Calculated properties

TiNi2MnO6 (space group R3); GGA-PBEsol; net spin moment: 0.10 μ_B/atom
AuPdLi2 (space group Fm-3m); DFT-LDA; crystal density: 10.36 g/cm3; average distance from each atom to its closest neighbor: 2.547 Å; lattice constant a: 5.881 Å; Au-site bond length averaged over the 8 nearest neighbours: 2.547 Å
rock-salt SrO (space group Fm-3m), +2% uniaxial strain along [001]; GW (G0W0 from PBE); computed smallest direct gap: 4.997 eV; vs observed: unstrained SrO (NaCl structure, Fm-3m): smallest direct gap = 5.79 eV (2 K, at X)
θ-Ga2Cu (space group P4/mmm), (001) plane strained biaxially by +1.5%; GGA-PBEsol (remark: doubtful); ΔE vs. the undeformed cell: 3.471 meV/atom
W3MoO12 (space group Pmm2); PET-OMat-S (machine-learned potential); min. optical phonon freq. at Γ (imag. as negative): -73.92 cm⁻¹
Ga2PAs (space group P3m1); PET-OMAD-S (machine-learned potential); compression modulus: 70 GPa
InScN2 (space group I-42d); DFT-LDA; orientationally averaged effective hole mass (harmonic average): 1.569 m_0
AlNbWC (space group P-3m1); PET-OMat-S (machine-learned potential); compression modulus: 182 GPa
Sn6In3PdAu2 (space group Cm); MACE-MPA-0 (machine-learned potential); compression modulus: 46 GPa
BiSbSeTe2 (space group R3m), under biaxial strain of +3.6% in the (0001) plane, other dimensions fixed; PBE+D3(BJ); average distance from each atom to its closest neighbor: 3.062 Å; minimum distance from Sb to its nearest neighbors: 3.038 Å; d_max from Sb to its first coordination shell: 3.067 Å
FeCoNi2 (space group Pmma), -1.6% biaxial strain in the (001) plane; GGA-PBEsol (remark: doubtful); ΔE vs. the undeformed cell: 8.229 meV/atom
SiGe (space group P63/mmc); MACE-MPA-0 (machine-learned potential); V/N: 18.4 Å³ per atom
CuAl (space group R-3m), (0001) plane strained biaxially by -2%; GGA-PBEsol; V/N: 12.9 Å³ per atom; vs observed: unstrained CuAl (C2/m): volume = 14.03 Å³/atom (diffraction)
TiO2 (space group P3221), -1.6% uniaxial deformation along [1-100]; Buckingham (force field); V/N: 21.3 Å³ per atom; vs observed: unstrained TiO2 (P42/mnm): volume = 10.40 Å³/atom (diffraction)
InGaAl2P4 (space group Pm), Pm order with 62% unlike pairs; GGA-PBEsol; V/N: 21.5 Å³ per atom
Ba3NAs (space group Pm-3m), +0.5% uniaxial deformation along [111]; PET-OMat-S (machine-learned potential) (remark: without LO-TO splitting); maximum zone-center phonon frequency (no LO-TO splitting): 116 cm⁻¹